According to PET-OMat-S (machine-learned potential), CaN4P2 (Cc) has a bulk modulus B of 105 GPa.
According to DFT-HSE06, Se3Y2 (R-3c) (on the lattice of Sc2Se3) (remark: without LO-TO splitting) has a highest phonon wavenumber at q = 0 (without LO–TO splitting) of 274 cm⁻¹.
At the DFT-PBEsol level, Ti3Cu2 (I4/mmm) (on the lattice of Zr3Cu2) shows a density of electronic states g(E) within roughly 0.2 eV on either side of the Fermi level of 1.307 states/eV per atom.
According to SevenNet-0 (machine-learned potential), As3B5N2 (R3m) (remark: doubtful: it relaxed to a cell whose proportions differ from the given one's by over 8%) has a volume of 10.4 Å^3/atom.
At the SOGGA level, Ge3PbSi3Sn (Pm) shows a density of electronic states g(E) within roughly 0.4 eV on either side of the Fermi level of 0.118 states/eV per atom.
According to PET-OMat-S (machine-learned potential), AgNi5 (Cmmm) has a highest zone-center phonon frequency of the computed cell of 281.0 cm⁻¹.
According to PBEsol+D4, infinite-layer SrCuO2 (P4/mmm) has a volume of 12.7 Å^3/atom.
According to DFT-r2SCAN, Ru (R-3m) has an electron-phonon resistivity at 300 K of 11.7 μΩ-cm. In the lab, Ru (P63/mmc) shows a resistivity of 7.8 μΩ cm (295 K, as compiled by Gall).